At the r2SCAN level, In3GeBi in P21/m shows a wavenumber of the lowest-lying optical phonon at the Brillouin zone centre (negative if imaginary) of 26.44 cm^-1.
At the MACE-MPA-0 (machine-learned potential) level, Nb₂MnFeIr₂Al₂ in P4̄m2 (+1.5% biaxial strain parallel to (001)) shows an E_strain of 3.282 meV/atom and a mean biaxial stress (tension positive) of 2.479 GPa.
At the SOGGA11 level, Nb₂NiPt in Pmm2 (at p = 2 GPa) shows a density of states N(E) averaged over approximately EF ± 0.2 eV of 1.027 states/eV per atom and an average vF of 3.227 10⁵ m/s.
According to SevenNet-0+D3(BJ) (machine-learned potential), NaLiZnSe2 in P3m1 has an elastic stiffness constant C44 of 17.09 GPa, a ν (Hill average) of 0.290, a longitudinal acoustic velocity (polycrystalline average) of 3.762 km s⁻¹, an aggregate shear-wave velocity VS of 2.044 km s⁻¹ and a ΘD (elastic) of 249.2 K.
According to r2SCAN, Fe2Au3Ge in P63/mmc has an average volume per atom of 17.0 A^3/atom.
In the lab, TaN (P6/mmm) shows a volume of 11.28 Å³/atom (diffraction). At the rSCAN level, tantalum(III) nitride (TaN) in P6₃/mmc shows an average volume per atom of 10.7 A^3/atom.
At the PBEsol level, MnTiCl₆ in R3̄ (under +2.25% shear between [112̄0] and [0001]) shows a largest local magnetic moment (spin contribution) of 4.147 Bohr magnetons, an E_strain of 0.912 meV/atom and a σ_shear of 0.600 GPa.
According to PBEsol, cubic double perovskite ScPb₂TaO₆ (at p = 3 GPa) has an average volume per atom of 13.1 A^3/atom.
At the evGW@r2SCAN level, PbSi₄O₉ in P6̄c2 shows a computed band-gap energy of 5.62 eV.
At the r2SCAN level, Ti5Te4 in I4/m (+1.6% biaxial strain in the (100) plane, other dimensions held) shows a nearest-neighbor distance averaged over all atoms of 2.815 Å, a shortest Ti–X distance (X in the first shell) of 2.800 Å and a longest center-to-vertex distance in the Ti coordination polyhedron of 2.976 Å.
At the BEEF-vdW level, IrIn₂BiO₈ in Cmmm (+0.8% biaxial strain parallel to (001)) shows a computed band-gap energy of 0.00 eV.
At the PBEsol level, Pt₂CoAl₃ in P4/mmm (at the lattice parameters of Rh₂CoAl₃) shows a nearest-neighbor distance averaged over all atoms of 2.511 Å and an average distance from the Pt site to its 14 nearest neighbors of 2.735 Å.
At the TASK level, Nb₂Mo₂S₅Se₃ in P3m1 (at p = 3 GPa) shows a computed band-gap energy of 0.00 eV.
At the SOGGA level, CoNiCu₃ in Imm2 (under +5.4% shear between [001] and [010]) shows a density of states N(E) averaged over approximately EF ± 0.2 eV of 1.017 states/eV per atom, a spin polarization around the Fermi energy of -61.56 % and a largest local magnetic moment (spin contribution) of 1.620 Bohr magnetons.
At the LDA level, Hf₄Mo₃ in C2/m shows a density of states N(E) averaged over approximately EF ± 0.2 eV of 1.142 states/eV per atom.
At the GW (G0W0 from PBEsol) level, Zn₄SiGe₃O₁₂ in Cm (+1% biaxial strain parallel to (010)) shows a computed minimum direct energy gap of 5.235 eV.
According to MS-B86bl, MnFe₃Co₃ in Fmm2 (+2.4% [010] uniaxial strain) has a magnetization M of 2.37 μB/atom.
At the r2SCAN level, PtGe3Ni2Si3 in Amm2 (at 16 GPa) shows a longest center-to-vertex distance in the Ni coordination polyhedron of 2.738 Å and a volume strain εV of -11.28 %.
According to PBEsol, ScNiZnAl in F4̄3m (remark: without LO-TO splitting) has a highest phonon wavenumber at q = 0 (without LO–TO splitting) of 288 cm^-1.
According to r2SCAN, Na₃TeF in Pm3̄m (+1% biaxial strain parallel to (001)) has a hole effective mass (harmonic mean over directions) of 0.819 m_e, an E_strain of 1.423 meV/atom and a mean biaxial stress (tension positive) of 0.771 GPa.
Experimentally, Cr2N (hexagonal, P-31m) has a Young's modulus of 313.8 GPa. At the PET-OMat-S (machine-learned potential) level, chromium heminitride (Cr₂N) in Pbcn shows a G_Hill of 102.9 GPa, a Hill-averaged Young's modulus of 271.3 GPa, a ν (Hill average) of 0.318, a longitudinal acoustic velocity (polycrystalline average) of 7.536 km s⁻¹, an aggregate shear-wave velocity VS of 3.891 km s⁻¹ and a ΘD (elastic) of 610.1 K.
According to PBEsol, Mn₃Al₅ in Cmmm (-0.75% biaxial strain parallel to (001)) has an a-axis lattice constant of 7.475 Å, a b of 7.517 Å, a lattice parameter c of 3.788 Å, a volumetric mass density of 4.677 g/cc, a nearest-neighbor distance averaged over all atoms of 2.586 Å and a shortest Mn–X distance (X in the first shell) of 2.544 Å.
At the r2SCAN level, Mo₃Co₃Ag₂ in Pmm2 (remark: doubtful) shows an average volume per atom of 14.4 A^3/atom.
At the MACE-MPA-0 (machine-learned potential) level, Pb₄CdS₄Te in I4/m (+0.5% [100] uniaxial strain) shows an E_strain of -0.199 meV/atom and a uniaxial stress (tension positive) of 0.053 GPa.